Simulation summary

compound & space group & system & functional & result & measured \\
\hline
UTaO5F & P-1, #2 & - & DFT-r2SCAN & magnetic moment 0.00 μ_B/atom & - \\
Si: silicon with 1 F, 3 Si and 1 H added, in charge state +2, structure f9f4e7 & - & - & DFT-r2SCAN & E − E_initial 0.36 eV & - \\
HfO2: polar orthorhombic HfO2 with 2 Si and 2 H added, and 2 Hf removed, structure 58a71e & - & - & our DFT code (PBEsol) & E − E_initial -2.48 eV & - \\
Sr3SiO5 & P4/ncc, #130 & - & DFT-r2SCAN & mass density 4.72 g/cc; energy relative to the most stable decomposition products 6 meV/atom; cohesive energy (E_coh) 5.91 eV per atom & - \\
Hf2PS2 & R-3m, #166 & - & DFT-r2SCAN & mean atomic volume 21.2 Å3/atom & - \\
tetragonal YOF & P4/nmm & - & DFT-r2SCAN & computed band gap E_g 5.59 eV & YOF (R-3m): band gap 7.2 eV (powder) \\
LaY3 & Pm-3m, #221 & - & DFT-PBE & mean atomic volume 33.7 Å3/atom & - \\
F|Si1Ge1Si1|H at +0.5% strain with 25×10¹² holes per cm² & - & - & Quantum ESPRESSO (PBE, charged gate) & bandgap Stark shift -15 meV; gate electrode voltage -3.88 V; capacitance equivalent thickness 1.81 nm & - \\
Al2O3: the α-Al2O3(0001) surface with 2 Cl and 2 H added, and 1 O removed, structure 364ae3 & - & - & our DFT code (PBEsol) & E − E_initial -0.92 eV & - \\
MgAuAs & F-43m, #216 & (311) facet & DFT-r2SCAN & surface energy σ 0.76 J m⁻² & - \\
CsPtPb4 & P4/nbm, #125 & (001) facet & DFT-PBE & electron work function 1.43 eV & - \\
pyrite-type PtBi2 & Pa-3, #205 & element: Pt & DFT-r2SCAN & mean screening shift of the Pt 4f7/2 core level 0.75 eV & - \\
CaIrPdSi2 & I-4m2, #119 & - & DFT-r2SCAN & mass density 7.74 g/cc; cohesive energy (E_coh) 5.40 eV per atom; density of states at the Fermi energy 0.54 per eV per atom & - \\
P-doped ZnTe (10^17.65 cm⁻³) grown at 400 °C with an anion share of 0.5 & - & - & VASP (PBEsol with hybrid band edges) & log10 of the hole concentration in cm⁻³ 17.56; acceptor energy level 0.0447 eV; log10 of the number of compensating elementary charges per cm³ 12.42; supersaturation Δμ 0.210 eV & - \\
Li3ErCl6 & P321, #150 & - & r2SCAN+rVV10 & formation energy from the elements -2.34 eV per atom & - \\
TiNiSb & F-43m, #216 & - & DFT-r2SCAN & mass density 7.34 g/cc; energy relative to the most stable decomposition products 52 meV/atom; cohesive energy (E_coh) 4.52 eV per atom; density of states at the Fermi energy 0.74 per eV per atom & - \\
Na2BaSiTe4 & I-42m, #121 & - & r2SCAN+rVV10 & formation energy from the elements -1.03 eV per atom & - \\
Ra3La4O9 & R3 & - & DFT-r2SCAN & computed band gap E_g 2.97 eV & - \\
Au on 2-plane Si on GaAs(110) & - & - & DFT-PBEsol & log10 of the midgap density of states 13.86 per eV and cm²; W_sep 2.49 J m⁻² & - \\
PtSi53 & F-43m, #216 & - & DFT-r2SCAN & magnetic moment 0.00 μ_B/atom & - \\
GeMe3(NiPr2), 120 °C & - & - & B3LYP-D3(BJ) & transition-state (TS) energy for the reaction on oxide 0.05 eV; oxide-surface reaction energy -0.78 eV & - \\
WIr2 & C2/c & - & DFT-r2SCAN & computed band gap E_g 0.00 eV & - \\
V2CN & R-3m, #166 & - & r2SCAN+rVV10 & formation energy from the elements -0.92 eV per atom & - \\
TaWB6 & R3m, #160 & (11-23) facet & DFT-r2SCAN & surface energy σ 2.94 J m⁻² & - \\
GaN containing beryllium as an impurity & - & - & HSE06 configuration-coordinate curves (equal parabolas), with PBE+U band edges corrected to HSE06 & classical barrier for hole capture 0.0142 eV & - \\
Ir4In3GaB2 & Cm, #8 & - & DFT-r2SCAN & mass density 12.91 g/cc; energy relative to the most stable decomposition products 45 meV/atom; cohesive energy (E_coh) 5.37 eV per atom; density of states at the Fermi energy 0.27 per eV per atom & - \\
CsScO2 & P21/c & - & DFT-r2SCAN & mean atomic volume 21.7 Å3/atom & - \\
Ir2BeSi & Fm-3m & interstitial H & DFT-r2SCAN & binding energy of a single interstitial H atom -2.03 eV; ΔV_rel(H_i) 5.0 Å3; net spin moment change of the simulation cell after inserting one hydrogen atom 0.00 μ_B & - \\
Mg4PCl5 & C2/m, #12 & - & DD-r2SCANH & bandgap difference (lowest direct − fundamental, DD-r2SCANH) 0.00 eV & - \\
GaAs: GaAs with 3 As removed, in charge state −1, structure b00786 & - & - & our DFT code (PBEsol) & E − E_initial 0.76 eV & - \\
TbNi3CuSn & R3m, #160 & (0001) facet & RPBE & adsorption energy of intact CO (RPBE) -1.70 eV & - \\
Zn-doped GaSe (10^17.85 cm⁻³) grown at 850 °C with an anion share of 0.8 & - & - & our DFT code (r2SCAN) & log10 of the hole concentration in cm⁻³ 17.19; log10 of the number of compensating elementary charges per cm³ 14.47; supersaturation Δμ -0.288 eV & - \\